{"compound": "CsHf4O7N", "space_group": "C2/c", "method": "r²SCAN", "incompressibility [GPa]": 55}
{"compound": "Co5NiGeSi", "space_group": "P2_1/m", "method": "r²SCAN", "maximum magnetic moment on an individual atom [μB]": 1.88, "saturation magnetisation μ_0M_s [T]": 1.02, "abs(P(EF)) [%]": 46, "energy change from FM to the most stable non-FM ordering [meV per magnetic atom]": 39}
{"compound": "Sc5Hf2Ta3Os10", "space_group": "I4/mmm", "system": "(112) facet", "method": "GGA-PBEsol", "work function φ [eV]": 3.8}
{"compound": "CaFe2(PO4)2(OH)", "space_group": "Pbam", "method": "r2SCAN+U", "mean atomic volume [Å3/atom]": 11, "experiment": "volume 10.98 Å³/atom (diffraction)"}
{"compound": "Ba3H2Si2O6", "space_group": "R-3m", "method": "r2SCAN+rVV10", "incompressibility [GPa]": 77}
{"compound": "Ba4Sc2Hf2O11", "space_group": "P4/mmm", "method": "r²SCAN", "mean atomic volume [Å3/atom]": 15}
{"compound": "La3Sb2Te3", "space_group": "P6_3/mcm", "system": "face: (0 0 1)", "method": "PBEsol, with faces that a learned potential relaxed and DFT didn't", "nanoparticle formation energy ΔEf at a size of 5 nm, using slab models relaxed only with a machine-learned interatomic potential [eV atom⁻¹]": -1.151}
{"compound": "Mg2Zn16P6Se9", "space_group": "C222", "method": "r2SCAN+rVV10", "net magnetic moment μ [Bohr magnetons per atom]": 0.0}
{"compound": "Cd(OH)F", "space_group": "P2_12_12_1", "method": "HSE06+D3", "calculated smallest direct band-gap energy Eg,dir [eV]": 3.90, "theoretical density [g/cm^3]": 5.44}
{"compound": "LiZn8Al21Te40", "space_group": "P-4", "method": "HSE", "formation energy [eV atom⁻¹]": -0.6}
{"compound": "TaZn2Ga", "space_group": "P4/mmm", "system": "(111) facet", "method": "r²SCAN", "work function φ [eV]": 4.7}
{"compound": "BiSn2Te4", "space_group": "R-3m", "method": "RPBE", "remark": "on (0001)", "potential of zero charge (RPBE) [V]": 0.15, "double-layer capacitance (RPBE) [μF/cm²]": 13.8}
{"compound": "ScGa3Al2", "space_group": "P-4m2", "system": "(001) facet", "method": "r²SCAN", "γ_surf [J/m^2]": 0.7}
{"compound": "CrZr31O15N33", "space_group": "P1", "system": "neutral N-site vacancy", "method": "r²SCAN", "change in total cell magnetization due to one vacancy [μB]": 1}
{"compound": "Y2WIr3", "space_group": "R-3m", "system": "(02-21) facet", "method": "r²SCAN", "work function φ [eV]": 3.7}
{"compound": "Sr2PdO3", "space_group": "Immm", "system": "(001) facet", "method": "r2SCAN+rVV10", "γ_surf [J/m^2]": 0.9}
{"compound": "LaY2Ag3F12", "space_group": "P3", "method": "r²SCAN", "theoretical density [g/cm^3]": 5.96, "energy above the convex hull of competing phases [meV atom⁻¹]": 9, "cohesive energy [eV atom⁻¹]": 5.10}
{"compound": "ZrWTeO8", "space_group": "C2", "method": "r²SCAN", "formation energy [eV atom⁻¹]": -2.2}
{"compound": "CsNaSiAs2", "space_group": "Cmme", "method": "HSE", "calculated smallest direct band-gap energy Eg,dir [eV]": 2.10, "bandgap calculated with spin–orbit coupling (SOC) [eV]": 1.44}
{"compound": "KFe10GaGe2As2", "space_group": "Pm", "method": "r²SCAN", "maximum magnetic moment on an individual atom [μB]": 2.83, "saturation magnetisation μ_0M_s [T]": 1.27, "abs(P(EF)) [%]": 24, "energy change from FM to the most stable non-FM ordering [meV per magnetic atom]": 25}
{"compound": "Sc3InO6", "space_group": "Pcca", "method": "HSE", "mean atomic volume [Å3/atom]": 12}
{"compound": "Ba4Mn4(P2NO6)(P2O7)3", "space_group": "P1", "method": "r2SCAN+U", "theoretical density [g/cm^3]": 4.17}
{"compound": "K2HfTe3", "space_group": "C2/m", "method": "HSE", "calculated smallest direct band-gap energy Eg,dir [eV]": 2.10, "bandgap calculated with spin–orbit coupling (SOC) [eV]": 1.72}
{"compound": "CaSmAlTiO6", "space_group": "Pc", "method": "r²SCAN", "theoretical density [g/cm^3]": 5.55, "energy above the convex hull of competing phases [meV atom⁻¹]": 6}
{"compound": "RaCd30S31", "space_group": "R-3", "method": "GGA-PBEsol", "formation energy [eV atom⁻¹]": -0.6}
{"compound": "Ca15HfSn16O48", "space_group": "R3", "method": "B3LYP", "bandgap calculated with spin–orbit coupling (SOC) [eV]": 1.99, "theoretical density [g/cm^3]": 5.22, "energy above the convex hull of competing phases [meV atom⁻¹]": 45}
{"compound": "Ag3VTe4", "space_group": "P-43m", "system": "(100) facet", "method": "r2SCAN+rVV10", "IP [eV]": 4.3}
{"compound": "BaNb2O3", "space_group": "I4/mmm", "system": "(001) facet", "method": "r²SCAN", "γ_surf [J/m^2]": 0.5}
{"compound": "Mg26Cd9SnTe36", "space_group": "P-4m2", "system": "(111) facet", "method": "r²SCAN", "γ_surf [J/m^2]": 0.4}
{"compound": "TiMnAl", "space_group": "P4122", "method": "r²SCAN", "average vacancy-set energy [eV]": 1.88}
{"compound": "tephroite (Mn2SiO4)", "method": "HSE", "calculated band gap [eV]": 3.8}
{"compound": "TaRe24Ga4", "space_group": "I-43m", "method": "r²SCAN", "incompressibility [GPa]": 328}